lithium selenate (Cmcm) | PBE (remark: doubtful: it includes the strain energy of another functional's geometry) | formation enthalpy -1.4 eV per atom; vs experiment: Li2SeO4 (R-3): formation enthalpy -1.6697 eV/atom (single crystal, 298.15 K, solution calorimetry)
CaCu2S2 (I4/mmm) | PET-OMat-S (machine-learned potential) | volume per atom 17 Å3/atom
BaSi2 (P6/mmm), at 0.5 GPa | PBEsol | volume per atom 24 Å3/atom; vs experiment: BaSi2 (P6/mmm) at ambient pressure: volume 26.87 Å³/atom (diffraction)
MnRuPtPd (Pmmm) | PBE (remark: not the ground state) | magnetization M 0.7 Bohr magnetons per atom
zinc-blende GaSb (F-43m) | MACE-MPA-0 (machine-learned potential) | Hill shear modulus 25.32 GPa | isotropic Young's modulus in the Voigt–Reuss–Hill (VRH) scheme 64.81 GPa | elastic stiffness constant C11 69.11 GPa | elastic stiffness constant C12 39.07 GPa | elastic stiffness constant C44 35.93 GPa | ν_VRH 0.280; vs experiment: shear modulus 34.2 GPa (isotropic average of measured elastic constants), Young's modulus 76 GPa (cubic, 298 K), C11 88.5 GPa (ZnS type, single crystal, adiabatic), C12 40.23 GPa (cubic), C44 43.16 GPa (single crystal, 298 K), Poisson's ratio 0.248 (isotropic average of measured elastic constants)
TiWAl (Fmm2) | LDA | near-Fermi-level density of states (DOS, window half-width ≈ 0.2 eV) 0.833 states/eV per atom
ordered PbHf0.5Ti0.5O3 (P4mm) | PBE | theoretical density 8.797 g/cm3 | avg. NN distance r_NN 2.053 Å | unit-cell edge length a 5.677 Å | avg. NN distance at the Hf site (5 neighbors) 2.067 Å
ordered Hf0.5Ti0.5N (P-6m2) | PBE | near-Fermi-level density of states (DOS, window half-width ≈ 0.2 eV) 0.269 states/eV per atom
InAlO3 (R32) | HSE06@PBE | computed electronic band gap 3.9 eV
zinc metasilicate (Pnma) | rigid-ion Morse (force field) | Debye temperature (elastic) 750.3 K
HfW2TiSi4 (Pm), +1% biaxial strain in the (001) plane | PBEsol | volume per atom 15 Å3/atom
ordered HgS0.5Se0.5 (Cc) | PBEsol | energy per atom referenced to the Pmc21 atomic arrangement 2.377 meV per atom
Sc3AlO6 (R3) | SevenNet-l3i5 (machine-learned potential) | volume per atom 11 Å3/atom
Bi2TiAlO6 (P4/mmm), on the lattice of Gd2TiAlO6 | PBEsol | near-Fermi-level density of states (DOS, window half-width ≈ 0.2 eV) 0.320 states/eV per atom
ordered Ge0.5Si0.5O2 (Cmmm), sheared by +4.5% between the [001] and [010] axes | PBE | static relative permittivity 14
CrZn3Tl2Se4 (P-4m2) | LDA | near-Fermi-level density of states (DOS, window half-width ≈ 0.2 eV) 0.439 states/eV per atom | spin polarisation near the Fermi level -6.50 % | largest single-site spin moment (m_max) 3.296 μ_B
lonsdaleite silicon, uniaxially strained by -0.5% along [1-100] | GLLB-SC | computed electronic band gap 0.7 eV; vs experiment: unstrained Si (4-layer polytype, P63/mmc): band gap 1.2 eV (optical transmission)
ordered BaZr0.5Ti0.5O3 (Fm-3m) | GW (G0W0 from PBE) | computed electronic band gap 3.6 eV; vs experiment: BaZr0.5Ti0.5O3 (alloy, Pm-3m): band gap 3.3 eV (diffuse reflectance)
BaPbZrNbO6 (P4/nmm) | MACE-MPA-0 (machine-learned potential) | formation enthalpy -2.7 eV per atom
Hf3Zr3CN5 (P2/m) | PET-MAD-S 1.6 (machine-learned potential) | softest optical mode frequency at q = 0 (negative if unstable) 104.7 cm⁻¹
Sr3TiMoO7 (I4mm) | WC (remark: doubtful: it includes the strain energy of another functional's geometry) | formation enthalpy -2.9 eV per atom
NaCu3O2 (R-3m), at 10 GPa | PBEsol | softest optical mode frequency at q = 0 (negative if unstable) 23.90 cm⁻¹ | average high-frequency dielectric constant 6.501
Fe3PtPdNi (Pmm2) | PET-OMat-S (machine-learned potential) (remark: without LO-TO splitting) | highest optical phonon frequency at Γ 240 cm⁻¹
BaCoOSe (Cmcm), +2.4% biaxial strain in the (001) plane, other dimensions held | PBEsol | near-Fermi-level density of states (DOS, window half-width ≈ 0.2 eV) 0.564 states/eV per atom | spin polarisation near the Fermi level -69.72 % | largest single-site spin moment (m_max) 2.287 μ_B | strain energy 9.885 meV per atom | half-trace of the in-plane stress tensor (compression negative) 3.242 GPa